DFT results

Calculations on Y3Rh2NiIn3 [P-62m, no. 189] with PET-OMat-S (machine-learned potential) yield a volume of 21.0 Å³/atom.
Calculations on C2Cl4N3P [Cmcm, no. 63] (+0.5% (001) biaxial strain) with HSE06+D3 yield a volume of 20.8 Å³/atom.
Calculations on Mg3CrO6 [R3] with MS2 yield a volume of 9.9 Å³/atom.
Calculations on ScCsSe2 [R-3m, no. 166] with r2SCAN yield a volume of 29.3 Å³/atom.
Calculations on MgMn2GeO6 [R3] with MACE-MPA-0 (machine-learned potential) (remark: not the ground state) yield a volume of 10.5 Å³/atom.
With BEEF-vdW, we obtain for UAgSb2 [P4/nmm, no. 129] a volume of 25.1 Å³/atom.
With LDA, we obtain for U2RuC2 [I4/mmm, no. 139] a volume of 14.0 Å³/atom.
With BLYP, we obtain for LiZrCu4 [F-43m, no. 216] a volume of 14.6 Å³/atom.
With r2SCAN, we obtain for TaWMo2Co12 [P-6m2, no. 187] (-2% (0001) biaxial strain) a volume of 11.1 Å³/atom.
Calculations on C5H3I2N [Fmm2] (-0.75% uniaxial strain along [100]) with r²SCAN+D3(BJ) yield a volume of 16.0 Å³/atom. In experiments on unstrained C5H3I2N (Fmm2), the volume is 16.30 Å³/atom (148 K, diffraction).
With HSE06, we obtain for Mg2PbZnTe4 [Pm, no. 6] a volume of 34.2 Å³/atom.
Calculations on NiAs-type IrSn (pressurized to 6 GPa) with MACE-MPA-0 (machine-learned potential) yield a volume of 19.3 Å³/atom. As measured, IrSn (P63/mmc) at ambient pressure has a volume of 19.05 Å³/atom (diffraction).
With r²SCAN+rVV10, we obtain for ScMn2In4 [I4/mmm, no. 139] a volume of 20.3 Å³/atom.
Calculations on SrO2 [Pa-3] with TM yield a volume of 16.0 Å³/atom. Experiment gives SrO2 (I4/mmm) a volume of 13.76 Å³/atom (diffraction).
Calculations on IrAlO4 [I41md, no. 109] ([110] axis strained uniaxially by -2%) with r2SCAN yield a volume of 9.7 Å³/atom.
With r2SCAN, we obtain for SrPdSn3 [I4mm] a volume of 26.3 Å³/atom. In the lab, it shows a volume of 25.77 Å³/atom (diffraction).
With r2SCAN, we obtain for Pm2O3 [P-3m1, no. 164] a volume of 15.0 Å³/atom.
With r2SCAN, we obtain for α′-Ag3In ([110] axis strained uniaxially by +2.4%) a volume of 18.5 Å³/atom. In the lab, unstrained Ag3In (Pm-3m) shows a volume of 17.79 Å³/atom (diffraction).
With CAM-B3LYP, we obtain for MgNa2SiSe4 [I-42m, no. 121] a volume of 27.3 Å³/atom.
Calculations on MnCo7 [Fm-3m, no. 225] (-1% (001) biaxial strain) with MEAM (force field) yield a volume of 11.0 Å³/atom.
Calculations on NaNbSe2 [P-6m2, no. 187] with PBEsol yield a volume of 20.0 Å³/atom. As measured, NaNbSe2 (P63/mmc) has a volume of 20.10 Å³/atom (diffraction).
With r2SCAN, we obtain for ordered Ta0.25Nb0.75N [P21/m, no. 11] (pressurized to 6 GPa) (remark: doubtful: the cell's symmetry or starting geometry may have kept it from a lower structure) a volume of 10.6 Å³/atom.
Calculations on MgCd2Zn2O5 [P1, no. 1] (atomic ordering with P1 symmetry) with r2SCAN yield a volume of 13.5 Å³/atom.
Calculations on C26H12F2N2O4 [P21/c] with HSE06+D3 yield a volume of 10.4 Å³/atom. As measured, C26H12F2N2O4 (P21/c) has a volume of 10.64 Å³/atom (295 K, diffraction).